Calculated properties

According to PW91, O3-NaScO<sub>2</sub> (+2% (0001) biaxial strain) (remark: doubtful) has a directional harmonic mean hole mass ⟨1/m<sub>h</sub>*⟩⁻¹ of 2.256 mₑ.
In experiments on unstrained InP (zincblende, F-43m), the electron mass is 0.08 m_e (298 K). According to GGA-PBE, InP (uniaxially strained by +3% along [001], zero transverse strain) (remark: doubtful: the gap is so narrow that the bands may be inverted) has an electron effective mass m* of 0.02 mₑ.
At the PET-OMat-S (machine-learned potential) level, TiWN (I4<sub>1</sub>md) shows a bulk modulus K of 230 GPa.
In the lab, PdO (P42/mmc) shows a volume of 12.23 Å³/atom (diffraction). According to GGA-PBEsol, tetragonal PdO has a volume per atom of 12 A^3/atom.